compound & space group & case & functional & volume [Å³/atom] & experimental value \\
\hline
WO$_{2}$ & P2$_{1}$/c, no. 14 & - & PBE & 10.3 & volume = 11.09 Å³/atom (diffraction) \\
AlGaInSb$_{3}$ & P3m1, no. 156 & uniaxial strain ∥ [1-100]: -1% & PBEsol & 30.6 & - \\
AlGa$_{3}$In$_{4}$N$_{8}$ & Pm, no. 6 & (001)-plane biaxial strain: +1% & GFN1-xTB (tight binding) & 15.0 & - \\
rock-salt CaS & Fm-3m, no. 225 & - & r2SCAN & 23.2 & volume = 23.03 Å³/atom (diffraction) \\
AlScLa$_{2}$O$_{6}$ & I4/m, no. 87 & (001)-plane biaxial strain: +1% & MACE-MPA-0 (machine-learned potential) & 12.4 & - \\
Ruddlesden-Popper Sr2ZrO4 & I4/mmm & at 8 GPa & PBE & 15.0 & - \\
ordered AlAs$_{0.5}$Sb$_{0.5}$ & P-4m2, no. 115 & (001)-plane biaxial strain: +2% & r2SCAN & 26.6 & - \\
TiSiC$_{2}$ & P3m1, no. 156 & (0001)-plane biaxial strain: +3.6% & PBE & 12.4 & - \\
ordered Mg$_{0.6}$Zn$_{0.4}$O & R-3m, no. 166 & uniaxial strain ∥ [0001]: -3% & SevenNet-l3i5 (machine-learned potential) & 9.7 & - \\
Ni$_{3}$Mg$_{2}$P & R-3m, no. 166 & uniaxial strain ∥ [0001]: +1% & PBEsol & 12.6 & - \\
ZnHg$_{4}$S$_{2}$Te$_{3}$ & R3m, no. 160 & - & PBE & 31.3 & - \\
In2GaAlSb4 & Pm & - & PBEsol & 31.6 & - \\
HgPbSSe & Pmm2, no. 25 & - & PBE & 33.7 & - \\
ScGaN2 & R-3m & - & PET-OMat-S+D3(BJ) (machine-learned potential) & 10.4 & - \\
epsilon-SnAg$_{3}$ & - & - & PBE & 19.3 & volume = 18.49 Å³/atom (diffraction) \\
antifluorite Mg$_{2}$Ge & Fm-3m, no. 225 & - & r2SCAN & 21.4 & - \\
TaYO$_{4}$ & P2$_{1}$, no. 4 & (001)-plane biaxial strain: +2% & PBEsol & 12.0 & unstrained TaYO4 (P2/c): volume = 12.25 Å³/atom (diffraction) \\
Ga$_{4}$Te$_{2}$SeS & P3m1, no. 156 & - & PBE+D3(BJ) & 26.5 & - \\
CsKCl2 & R-3m & at 2 GPa & LDA & 30.3 & - \\
In7GaTeSe7 & P3m1 & - & rev-vdW-DF2 & 29.9 & - \\
Ga$_{3}$InN$_{3}$Sb & P3m1, no. 156 & - & rev-vdW-DF2 & 16.0 & - \\
Sc$_{2}$YN$_{3}$ & P4/mmm, no. 123 & - & PET-MAD-S 1.6 (machine-learned potential) & 12.5 & - \\
CsCl-type RbI & Pm-3m & at 1 GPa & PBE & 42.0 & RbI (Fm-3m) at ambient pressure: volume = 49.21 Å³/atom (diffraction) \\
TiCoPd3Si10 & R3m & - & PBE & 15.6 & - \\